Computed values

orthorhombic ordered Sc0.25Al0.75N (space group Amm2, no. 38) was studied in DFT-r2SCAN, where its mean atomic volume equals 11.4 Å³/atom.

monoclinic cadmium thiogermanate (space group Cc, no. 9) was studied in r2SCAN+rVV10, where its mean atomic volume equals 23.3 Å³/atom. In experiments on Cd4GeS6 (Cc), the volume is 23.09 Å³/atom (diffraction).

Within DFT-r2SCAN, scheelite-type hafnium germanate is found to have a mean atomic volume of 10.3 Å³/atom. Measurements on HfGeO4 (I41/a) find a volume of 10.34 Å³/atom (diffraction).

Within DFT-r2SCAN, orthorhombic CrTi15N8 (space group Imm2, no. 44) (NM calculation) is found to have a mean atomic volume of 12.1 Å³/atom.

monoclinic Ti15PtSi16 (space group Cm, no. 8) was studied in DFT-r2SCAN, where its mean atomic volume equals 14.7 Å³/atom.

Within DFT-r2SCAN, monoclinic Zr8O3N (space group C2/m, no. 12) is found to have a mean atomic volume of 16.2 Å³/atom.

Within r2SCAN+rVV10, monoclinic WGeAs (space group C2/m, no. 12) is found to have a mean atomic volume of 16.7 Å³/atom.

Within DFT-r2SCAN, CaNi3Al2 (space group P6/mmm) is found to have a mean atomic volume of 14.9 Å³/atom.

Within DFT-r2SCAN, monoclinic Ba7TiTa8O16N8 (space group Pm, no. 6) is found to have a mean atomic volume of 14.1 Å³/atom.

GeF3 (space group Fm-3m) was studied in DFT-r2SCAN, where its mean atomic volume equals 16.3 Å³/atom.

triclinic Ba24TiMo7O48 (space group P1, no. 1) was studied in DFT-r2SCAN, where its mean atomic volume equals 16.2 Å³/atom.

SrCaAl4 (space group F-43m) was studied in DFT-r2SCAN, where its mean atomic volume equals 22.4 Å³/atom.

Within DFT-PBEsol, tetragonal iridium dioxide (space group P4_2/mnm, no. 136) is found to have a mean atomic volume of 10.5 Å³/atom. When it is measured, the volume is 10.68 Å³/atom (diffraction).

Within r2SCANh, tetragonal Ca15MgGe16N32 (space group I-4, no. 82) is found to have a mean atomic volume of 13.0 Å³/atom.

hexagonal K2Pb3(CO3)3F2 (space group P6_3/mmc, no. 194) was studied in r2SCAN+rVV10, where its mean atomic volume equals 14.6 Å³/atom. Experiment gives it a volume of 14.87 Å³/atom (293 K, diffraction).

Within r2SCAN+rVV10, cubic K3OI (space group Pm-3m, no. 221) is found to have a mean atomic volume of 28.9 Å³/atom. In the lab, it shows a volume of 29.49 Å³/atom (diffraction).

otavite (CdCO3) (space group R-3c) was studied in DFT-r2SCAN, where its mean atomic volume equals 11.5 Å³/atom. In experiments on it, the volume is 11.39 Å³/atom (diffraction).

Li7O2Cl3 (space group I4/mmm) was studied in DFT-r2SCAN, where its mean atomic volume equals 12.5 Å³/atom.

orthorhombic TlTaWO6 (space group Ima2, no. 46) was studied in r2SCAN+rVV10, where its mean atomic volume equals 15.5 Å³/atom.

Within DFT-r2SCAN, triclinic Mo12CrSi23 (space group P1, no. 1) is found to have a mean atomic volume of 13.4 Å³/atom.

monoclinic SiSeS (space group P2_1/c, no. 14) was studied in r2SCAN+D4, where its mean atomic volume equals 24.9 Å³/atom.

Within r2SCAN+rVV10, tetragonal Ba2HfO4 (space group I4/mmm, no. 139) (NM calculation) is found to have a mean atomic volume of 16.5 Å³/atom.

alpha-silver vanadium trioxide was studied in DFT-r2SCAN, where its mean atomic volume equals 14.4 Å³/atom. Experiment gives it a volume of 14.08 Å³/atom (diffraction).

Within r2SCAN+U, triclinic CaVP2O7 (space group P-1, no. 2) is found to have a mean atomic volume of 11.7 Å³/atom.